PBE gives LaVTaO6 (P312) a formation energy from the elements of -2.9 eV/atom.

GW (G0W0@PBE) gives MoWS2Se2 (P-6m2, #187) (+1% biaxial strain in the (0001) plane, other dimensions held) a calculated bandgap of 1.1 eV. In the lab, MoWS2Se2 (alloy, P63/mmc) shows an optical gap of 1.74 eV (nanostructure, UV-Vis absorbance).

PBEsol gives TaCaSbO6 (F-43m, #216) an electron band mass of 0.37 m₀.

HSEsol gives CuF2 (Pbca) (+1% uniaxial strain along [100], other dimensions held) a total magnetic moment per atom of 0.0 μB/atom.

PBE gives WAg (Pm-3m) (at 8 GPa) a V/N of 16 Å³ per atom.

PBE+SOC gives fcc iridium an electronic DOS in a window of about ±0.2 eV centered on the Fermi energy of 0.981 states/eV per atom and an average Fermi velocity of 6.880 10⁵ m/s.

r2SCAN+rVV10 gives hafnia (HfO2) (P42/nmc, #137) (remark: doubtful: it includes the strain energy of another functional's geometry) an energy difference ΔE with respect to the fluorite structure of -29.55 meV atom⁻¹.

PBEsol gives D022 tantalum trialuminide (+2% uniaxial strain along [110], other dimensions held) a minimum optical phonon frequency ω_min at the Γ point (imaginary modes negative) of 159.2 cm-1.